| Crystal | Space group | System | Method | Remark | Result | measured |
|---|---|---|---|---|---|---|
| rhombohedral WAg | #166 | - | GGA-PBEsol | - | calculated energy band gap 0.00 eV | - |
| tetragonal Sc5InN6 | #123 | - | GGA-PBEsol | - | c44 150.3 GPa; Hill-averaged Poisson ratio 0.212; longitudinal sound velocity vl (polycrystalline) 8.857 km/s; S-wave velocity of the polycrystalline material 5.356 km/s; Debye temperature from elastic constants 782.2 K | - |
| Cu6AsPO8 | P23 | - | SevenNet-l3i5 (machine-learned potential) | - | cell volume per atom 11.5 Å^3/atom | - |
| tetragonal HfWTe8 | #89 | - | GGA-PBE | - | enthalpy of formation -0.24 eV/atom | - |
| tetragonal Fe | #139 | - | r2SCAN+rVV10 | - | magnetic moment per atom 0.00 μB/atom | Fe (bct, I4/mmm): saturation moment per atom = 2.2 μB (40 K, 0.8 nm film on MgO(001), Au capped, polarised neutron reflection) |
| trigonal B2NP | #156 | at 4 GPa | DFT-LDA | - | D(E) averaged from about 0.4 eV below to about 0.4 eV above EF 0.225 states/eV per atom | - |
| Mn2SSe | C222 | +3.38% shear strain between [001] and [100] | RPBE | - | magnetic moment per atom 0.00 μB/atom | - |
| orthorhombic SiS2 | - | +0.8% biaxial strain in the (001) plane | PBE+D3(BJ) | without LO-TO splitting | top zone-centre optical mode 612 cm^-1 | unstrained SiS2 (bulk chain structure of edge-sharing tetrahedra, Ibam): highest zone-centre phonon = 630 cm⁻¹ (Raman) |
| rhombohedral AuInTe2 | #166 | - | GGA-PBEsol | - | bulk modulus K 68 GPa | - |
| tetragonal Hg2Cr3O8 | #100 | - | PBE+U | - | cell volume per atom 22.9 Å^3/atom | - |
| orthorhombic InGa3AlSb5 | #44 | - | GGA-PBE | doubtful | Debye temperature from elastic constants 226.9 K | - |
| hexagonal Pd6AlBBi | #174 | - | PET-OMat-S (machine-learned potential) | - | bulk modulus K 135 GPa | - |
| rhombohedral CsNdTe2 | #166 | - | HSE | - | maximum local spin moment 2.878 μB | - |
| trigonal Zn2PBr | #156 | - | PBE+D3(BJ) | - | calculated density 4.283 g/cm^3; average nearest-neighbor distance 2.365 Å; cell length a 3.983 Å; c 6.820 Å; ⟨dNN⟩ (P site, 4-fold coordination) 2.292 Å | - |
| SiSn | Cm | - | PET-OMat-S (machine-learned potential) | - | enthalpy of formation 0.18 eV/atom | - |
| CsCl-type RbBr | #221 | +2.25% uniaxial strain along [110] | r²SCAN | - | cell volume per atom 35.6 Å^3/atom | unstrained RbBr (Fm-3m): volume = 40.65 Å³/atom (diffraction) |